Computed values

| Crystal | Space group | System | Method | Volume per atom [Å^3/atom] | lab value |
|---|---|---|---|---|---|
| CuNiBaSi | P-6m2 | - | PBEsol | 19.9 | - |
| InAl2B2As5 | Cm | - | r²SCAN+rVV10 | 19.6 | - |
| 3R-WS2 | - | - | r²SCAN+D3(BJ) | 18.0 | volume 17.74 Å³/atom (diffraction) |
| W | Im-3m | -0.5% uniaxial strain along [111] | GFN1-xTB (tight binding) | 17.0 | unstrained W (Im-3m): volume 15.85 Å³/atom (298 K, diffraction) |
| CaSrMgMoO6 | F-43m | - | r²SCAN+D3(BJ) | 11.9 | - |
| Nb2BAs | P63/mmc | - | r²SCAN+SOC | 14.9 | - |
| BiSBr | P21/m | biaxially strained by -1.6% in the (100) plane | r²SCAN+D4+SOC | 30.5 | unstrained BiSBr (Pnma): volume 26.00 Å³/atom (diffraction) |
| Ga2Cu4Pt5Ni | C2/m | under 8 GPa pressure | MACE-MPA-0 (machine-learned potential) | 13.2 | - |